Calculated properties

- Cd3MgO4 [P-43m], +1.5% uniaxial strain along [110]: DFT (LDA) calculated smallest direct gap 0.399 eV
- F8Sn2Zr [C2/m], +1.2% biaxial strain in the (001) plane: hybrid DFT (HSE06) calculated smallest direct gap 5.179 eV
- CdSSeZn [Cm]: r²SCAN0 calculated smallest direct gap 3.069 eV; vs expt.: Cd0.5Zn0.5S0.5Se0.5 (wurtzite, P63mc): band gap = 2.43 eV (film, 300 K, optical transmission)
- CdMg2S2Se [R3m]: HISS calculated smallest direct gap 3.026 eV
- Sb4S5 [P21], at 2 GPa: vdW-DF2 calculated smallest direct gap 1.343 eV
- BiRbSTe [R3m], on the lattice of CsBiSTe: rVV10 calculated smallest direct gap 1.288 eV
- BiInO3 [R-3], at 2 GPa: SCAN calculated smallest direct gap 2.083 eV
- Al4GaN5 [I-4], at 10 GPa: DFT (LDA) calculated smallest direct gap 3.661 eV
- Ga2InN4Sc [Cm], on the lattice of ScInAl2N4: TASK calculated smallest direct gap 2.904 eV
- GeSi4Sn3 [P2], -1.2% uniaxial strain along [001]: DFT (r2SCAN) (remark: doubtful: the gap is so narrow that the bands may be crossed or inverted) calculated smallest direct gap 0.016 eV
- Al5Sb3Se3 [Pmm2]: HSEsol calculated smallest direct gap 1.409 eV
- GaP [P42/mnm]: hybrid DFT (HSE06) calculated smallest direct gap 2.115 eV; vs expt.: GaP (F-43m): smallest direct gap = 2.9 eV (300 K)
- Al3PAs2 [Imm2], +1.5% biaxial strain in the (001) plane: B3LYP calculated smallest direct gap 2.992 eV
- Al2CS [P-4m2], +2.25% shear strain between [001] and [110]: hybrid DFT (HSE06) calculated smallest direct gap 2.282 eV
- Al2AsB4N5 [R3]: B3PW91 calculated smallest direct gap 4.979 eV
- AgAsLu2Se2 [I-4m2], on the lattice of AgIn2AsSe2: LC-ωPBE calculated smallest direct gap 7.202 eV